1. 2H graphite (carbon), free-standing 2D crystal, N = 3 layers: LDA WF 4.52 eV [experiment: C (graphene monolayer, P63/mmc): work function = 4.4 eV (monolayer, UPS)]
2. orthorhombic intermetallic W₄Ag(010) (Fmmm), 6.7 Å slab: PET-OMat-S (machine-learned potential) surface energy per unit area 2.48 J/m^2
3. rhombohedral intermetallic AuAg₃(112̄0) (R3̄m), 8.6 Å slab: PBEsol average nearest-neighbor distance ⟨dNN⟩ 2.794 Å, vertical distance between the film's topmost and bottommost nuclei 7.056 Å, minimum atomic pair distance r_min 2.768 Å
4. hexagonal tin molybdenum selenide (SnMoSe₄) (P6̄m2), Sb(Sn) defect, on 1 of 4 sublattice sites: MACE-MPA-0 (machine-learned potential) (remark: doubtful: it includes the strain energy of another functional's geometry) energy of substitution 0.64 eV
5. Al₂Si₂O₇, film, in (001) orientation,, thickness: approx. 9 Å, indexing: ordered cell, substitution: Sc for outermost Al: PBEsol electron affinity (EA) 0.99 eV
6. monoclinic palladium nickel silicide (PdNiSi₂) (P2₁), (100) surface, 13.4 Å slab: PET-OMat-S (machine-learned potential) surface energy per unit area 0.79 J/m^2
7. Bi₃SbTe₆, free-standing 2D crystal: AM05 electron affinity (EA) 4.31 eV
8. monoclinic titanium rhodium chloride (TiRhCl₆) (C2), free-standing 2D crystal, N = 2 layers: PBE+D3(BJ) net magnetization 0.12 μ_B/atom
9. trigonal Si₂CGe (P3m1), neutral C(Si) defect (next to 4 Ge), pure-element reservoirs, 32-atom supercell: r2SCAN (remark: doubtful: it includes the strain energy of another functional's geometry) formation energy E_f 0.61 eV
10. L12 Fe₃Ge, neutral Va(Ge) defect, 32-atom supercell: PBE mean outward relaxation of the nearest neighbours around the defect -0.052 Å, largest host-atom relaxation distance 0.052 Å
11. BaSrHfZrO6 (Cm): PBEsol density 6.996 g/cc, average nearest-neighbor distance ⟨dNN⟩ 2.180 Å, length of lattice vector a 10.08 Å, b 5.836 Å, lattice parameter c 5.851 Å, conventional unit cell angle β 125.5 deg
12. ferroelectric lithium metatantalate(112̄0), 10.3 Å slab: PBEsol valence band maximum below the vacuum level 6.85 eV
13. orthorhombic zirconium titanium nitride (ZrTi₂N₃) (Immm), (010) surface, 4.4 Å slab: PBE surface energy per unit area 1.28 J/m^2
14. trigonal Ga₄Se₃S (P3m1), Br(S) defect, on 1 of 4 sublattice sites: PBE+D4 (remark: doubtful: the moment doesn't fit the electron count, so bands are partly filled on this k-mesh) calculated largest eigenvalue gap in the neighborhood of the Fermi level 0.325 eV, calculated energy of the lowest unoccupied state relative to the highest occupied state 0.000 eV
15. tetragonal In₅As₂Sb₃(100) (I4̄m2), 6.9 Å slab: PBE valence band maximum below the vacuum level 4.60 eV
16. rock-salt HfN (Fm-3m): PBEsol near-Fermi-level density of states (DOS, window half-width ≈ 0.4 eV) 0.290 states/eV per atom